DFT results

Compound  Symmetry  Case  Functional  Volume [A^3/atom]  observed
hexagonal gallium monophosphide  No. 187  -  DFT-PBE  17.9  GaP (F-43m): volume = 20.24 Å³/atom (diffraction)
orthorhombic HgZnO2  No. 65  +1.2% strain applied along the [100] axis  DFT-PBE  15.9  -
wurtzite indium monoarsenide  No. 186  -  DFT-PBE  29.5  InAs (F-43m): volume = 27.79 Å³/atom (diffraction)
Al5P2As3  R3m  -  RPBE  23.1  -
orthorhombic AgMnSnO4  No. 26  -  PBE+U  13.2  -
tetragonal Ba2YCu3O8  No. 123  -  PET-OMat-S (machine-learned potential)  12.8  -
TiMo3N2  Imm2  +1% biaxial strain in the (001) plane  DFT-PBE  12.2  -
wurtzite boron nitride  -  (0001) in-plane biaxial strain of -0.75%  PET-OMat-S (machine-learned potential)  5.9  unstrained BN (F-43m): volume = 5.91 Å³/atom (diffraction)
delta-AuSn  -  (11-20) in-plane biaxial strain of -1.5%  WC  22.3  unstrained AuSn (P63/mmc): volume = 22.35 Å³/atom (diffraction)
trigonal InAlPSb  No. 156  -  PET-MAD-S 1.6 (machine-learned potential)  27.5  -
W2Rh3Co3  Amm2  -  TPSS  12.8  -
monoclinic Sn2Ge3Si3  No. 8  +1.6% strain applied along the [001] axis  GFN1-xTB (tight binding)  25.1  -
δ-hafnium(III) nitride  -  -  DFT-PBEsol  11.4  volume = 11.53 Å³/atom (diffraction)
ReMoO6  P4212  -  DFT (LDA)  13.0  -
cubic cadmium pyrotantalate  No. 227  (110) in-plane biaxial strain of +1.5%  SevenNet-l3i5 (machine-learned potential)  13.5  unstrained Cd2Ta2O7 (Fd-3m): volume = 12.71 Å³/atom (diffraction)
trigonal CdMnTe2  No. 164  -2% strain applied along the [0001] axis  DFT (LDA)  23.9  -
Be2SbI  P3m1  -  PBE+D3(BJ)  24.1  -
tetragonal Cs2HBr  No. 123  -  PET-MAD-S 1.6 (machine-learned potential)  34.8  -
tetragonal Ba2ZrTiO6  No. 123  -0.8% strain applied along the [001] axis  PET-OMAD-S (machine-learned potential)  13.5  -
triclinic SnGeBi2Te5  No. 1  ordered P1 structure with 56% unlike-atom pairs  DFT-PBE  35.3  -
TiGeSi  Fdd2  -  DFT-PBE  15.2  -
rhombohedral PbFe2SnO6  No. 146  -  DFT-PBE  12.4  -
cubic BST 50/50  No. 225  +0.5% strain applied along the [110] axis  rigid-ion Morse (force field)  12.5  -
Cs2LiGaCl6  Fm-3m  at 4 GPa  DFT-PBEsol  22.5  -
tetragonal In2PAs  No. 115  -  PBEsol+D3(BJ)-ATM  26.0  -
B2 YAu  -  -  PET-OMat-S (machine-learned potential)  23.4  volume = 22.54 Å³/atom (diffraction)
trigonal Mg2ZnO3  No. 164  -0.8% strain applied along the [1-100] axis  MACE-MPA-0 (machine-learned potential)  9.8  -
MgCdGe2O6  R3  -  DFT-PBE  10.9  -
rhombohedral potassium lutetium sulfide  No. 166  -  DFT-PBEsol  23.9  volume = 24.61 Å³/atom (301 K, diffraction)
Sr2WMoO6  Fm-3m  -  SevenNet-l3i5 (machine-learned potential)  13.8  -
β-dimagnesium silicide  -  -  r2SCAN+SOC  21.1  volume = 21.22 Å³/atom (diffraction)
rhombohedral Cs2CdS2O6  No. 166  -  DFT-PBEsol  17.4  -